r²SCAN+SOC predicts that AlB2-type manganese diboride (space group P6/mmm, hexagonal) (-0.75% uniaxial strain along [1-100]) has a density of states within about 0.4 eV of the Fermi energy of 0.145 states/eV per atom, a highest spin magnetic moment among all atomic sites of 3.023 μ_B and a maximum magnitude of the site-projected orbital moment of 0.005 μ_B. Experimentally, unstrained MnB2 (P6/mmm) has an ordered moment of 2.6 μB (powder, for Mn, neutron diffraction).
r²SCAN predicts that SrCa<sub>3</sub>Ag (space group Pm-3m, cubic) has a density of 2.535 g cm⁻³, an average nearest-neighbour interatomic distance of 3.202 Å, an a-axis length of 5.913 Å and an average nearest-neighbor distance at the 6-coordinate Ag site of 2.957 Å.
optPBE-vdW predicts that SnZnSe2 (space group Pmmn) has a formation enthalpy of -0.47 eV atom⁻¹.
HSE predicts that CoNiGe2Si2 (space group R-3m) has a density of states within about 0.2 eV of the Fermi energy of 0.147 states/eV per atom.
r²SCAN gives Ta2NbWRu2 (space group Cmmm) a maximum first-shell Ru–neighbour separation r<sub>max</sub> of 3.214 Å.
r²SCAN predicts that gamma-tungstia (+1% uniaxial strain along [010]) (remark: doubtful: the cell isn't fully relaxed) has a V/N of 13.4 Å^3/atom. In the lab, unstrained WO3 (P21/c) shows a volume of 13.22 Å³/atom (diffraction).
DD-RSH-CAM gives YAlI4 (space group C2/m) a calculated smallest valence-to-conduction band gap at the same k-point of 1.670 eV.
optB88-vdW gives Sc<sub>4</sub>CS<sub>2</sub> (space group Cmmm, orthorhombic) a V/N of 18.4 Å^3/atom.
rSCAN gives Ba<sub>2</sub>CaSnTe<sub>4</sub> (space group P2/m, monoclinic) (remark: doubtful: it includes the strain energy of another functional's geometry) a formation enthalpy of -1.54 eV atom⁻¹.
MACE-MPA-0 (machine-learned potential) gives Zr<sub>2</sub>VC<sub>2</sub>N (space group I4/mmm, tetragonal) a Voigt–Reuss–Hill shear modulus of 157.6 GPa, an E<sub>Hill</sub> of 388.6 GPa, an elastic stiffness c11 of 441.0 GPa, an elastic stiffness c12 of 126.5 GPa, an elastic stiffness c13 of 129.8 GPa and an elastic stiffness c33 of 535.5 GPa.
SevenNet-l3i5 (machine-learned potential) gives Hf<sub>4</sub>CB<sub>3</sub> (space group Pm-3m, cubic) a Voigt–Reuss–Hill shear modulus of 117.8 GPa, an E<sub>Hill</sub> of 295.1 GPa, an elastic stiffness c11 of 494.7 GPa, an elastic stiffness c12 of 50.07 GPa, an elastic stiffness c44 of 74.83 GPa and a Voigt-Reuss-Hill Poisson ratio ν<sub>VRH</sub> of 0.252.
optB88-vdW predicts that AuIn<sub>2</sub> (space group Fm-3m, cubic) (+0.75% uniaxial strain along [110]) has a density of states within about 0.2 eV of the Fermi energy of 0.350 states/eV per atom, a ⟨v<sub>F</sub>⟩ of 11.94 10⁵ m/s, a ΔE vs. the undeformed cell of 0.212 meV atom⁻¹ and a uniaxial stress (tension positive) of 0.359 GPa.
GGA-PBEsol predicts that CsInBr<sub>2</sub> (space group C2/c, monoclinic) (remark: without LO-TO splitting) has an ω<sub>max</sub>(Γ) of 103 1/cm.
HSE predicts that TlSe-type thallium indium telluride has a calculated E<sub>g</sub> of 0.69 eV. When it is measured, the band gap is 0.86 eV (indirect).
LDA gives tetragonal CHN (remark: without LO-TO splitting) an ω<sub>max</sub>(Γ) of 2851 1/cm.
r²SCAN predicts that GaAl3AsSb3 (space group Amm2) has a minimum optical phonon frequency ω<sub>min</sub> at the Γ point (imaginary modes negative) of 52.54 1/cm.
r²SCAN predicts that YFe2P2 (space group I4/mmm) has a density of states within about 0.2 eV of the Fermi energy of 0.364 states/eV per atom.
rVV10 predicts that rock-salt HfC (space group Fm-3m) (+1.5% uniaxial strain along [110]) has a V/N of 12.9 Å^3/atom.
LMBJ predicts that BaYAgS<sub>2</sub>Se (space group Cmcm, orthorhombic) has a calculated E<sub>g</sub> of 2.15 eV.
r²SCAN predicts that BaLa2Ir (space group R3m) has a density of states within about 0.2 eV of the Fermi energy of 0.945 states/eV per atom, a ⟨v<sub>F</sub>⟩ of 3.018 10⁵ m/s, a Voigt–Reuss–Hill shear modulus of 8.98 GPa, an E<sub>Hill</sub> of 23.70 GPa, an elastic stiffness c11 of 47.11 GPa and an elastic stiffness c12 of 23.33 GPa.
PBEsol+U gives AgMn<sub>2</sub>InTe<sub>4</sub> (space group I-42m, tetragonal) a highest spin magnetic moment among all atomic sites of 4.548 μ_B.
r²SCAN+SOC predicts that Cd<sub>2</sub>HgZnSe<sub>4</sub> (space group R3m, rhombohedral) (remark: doubtful: it includes the strain energy of another functional's geometry) has a formation enthalpy of -0.64 eV atom⁻¹.
PET-OMat-S (machine-learned potential) predicts that Mg<sub>2</sub>Cd<sub>2</sub>HgTe<sub>5</sub> (space group R3m, rhombohedral) (-2.4% biaxial strain in the (0001) plane) has a ΔE vs. the undeformed cell of 8.393 meV atom⁻¹ and a mean biaxial stress (tension positive) of -1.592 GPa.
GGA-PBEsol predicts that Ti<sub>3</sub>Mo<sub>2</sub>Co (space group P4/mmm, tetragonal) has a calculated E<sub>g</sub> of 0.00 eV.
TASK predicts that Nb<sub>5</sub>Fe (space group P4/mmm, tetragonal) (+1.6% biaxial strain in the (001) plane, other dimensions held) has a net magnetic moment μ of 0.09 μB per atom.
BEEF-vdW predicts that Hf2Co (space group I4/mcm) has a formation enthalpy of -0.28 eV atom⁻¹.
MS0 predicts that CdZn<sub>2</sub>S<sub>2</sub>Se (space group I-4m2, tetragonal) (at 3 GPa) has a V/N of 21.7 Å^3/atom.
GFN1-xTB (tight binding) gives RuNi<sub>3</sub>Si<sub>8</sub> (space group Pm-3m, cubic) (+2.4% biaxial strain in the (001) plane) a ΔE vs. the undeformed cell of 1.990 meV atom⁻¹ and a mean biaxial stress (tension positive) of 1.040 GPa.
GFN1-xTB (tight binding) predicts that Al8P7As (space group F-43m) has a Voigt–Reuss–Hill shear modulus of 36.65 GPa, an E<sub>Hill</sub> of 93.40 GPa, an elastic stiffness c11 of 101.5 GPa, an elastic stiffness c12 of 52.68 GPa, an elastic stiffness c44 of 48.17 GPa and a Voigt-Reuss-Hill Poisson ratio ν<sub>VRH</sub> of 0.274.
PET-MAD-S 1.6 (machine-learned potential) gives PbGeO<sub>4</sub> (space group Pnc2, orthorhombic) a bulk modulus K of 157 GPa.
HISS+SOC predicts that InGaTe (space group P3m1, trigonal) (+2% uniaxial strain along [0001], other dimensions held) has a calculated E<sub>g</sub> of 0.00 eV.
GGA-PBEsol gives SrLu<sub>2</sub>S<sub>4</sub> (space group Fd-3m, cubic) an ε(0) of 12.7.